First-principles data

CrMn2Cl6 in No. 12 / OFR2 / largest local magnetic moment (spin contribution) 4.482 μB
Ga2In2Te5Se in P1 / DFT (r2SCAN) / mean atomic volume 33.3 Å3/atom
LuCuO2 in R-3m, -0.8% uniaxial strain along [1-100] / MACE-MPA-0 (machine-learned potential) / strain energy per atom 0.460 meV per atom / tension-positive uniaxial stress -1.241 GPa
ZrTiS4 in P2/m, +1.5% biaxial strain in the (100) plane / r2SCAN+D3(BJ) / strain energy per atom 4.730 meV per atom / mean biaxial stress (tension positive) 2.506 GPa
Sc4Bi2PSe in No. 123 / hybrid DFT (HSE06) / lowest ω_opt(Γ) (< 0 if imaginary) 45.25 cm^-1
LaGa2 in No. 191, -2.4% isotropic strain within the (11-20) plane / PET-MAD-S 1.6 (machine-learned potential) / mean atomic volume 22.8 Å3/atom [measured: unstrained LaGa2 (P6/mmm): volume = 23.71 Å³/atom (diffraction)]
CsHgScF6 in No. 149 / OFR2 / calculated lowest direct bandgap 3.452 eV
CuTe in No. 136 / DFT (r2SCAN) / formation energy -0.04 eV atom⁻¹ [measured: CuTe (Pmmn): formation enthalpy = -6 kcal/mol (298 K)]
AsSb2Te4 in No. 166 / hybrid DFT (HSE06) / calculated energy gap 0.00 eV
Li2AuTaSe2S2 in No. 42 / DFT (LDA) / mh* (harmonic average over directions) 1.096 m_e
Al2PSb in No. 122 / DFT (r2SCAN) / mh* (harmonic average over directions) 0.336 m_e
BaCuTe2 in No. 129, +1% isotropic strain within the (001) plane / DFT-PBEsol / mean atomic volume 29.8 Å3/atom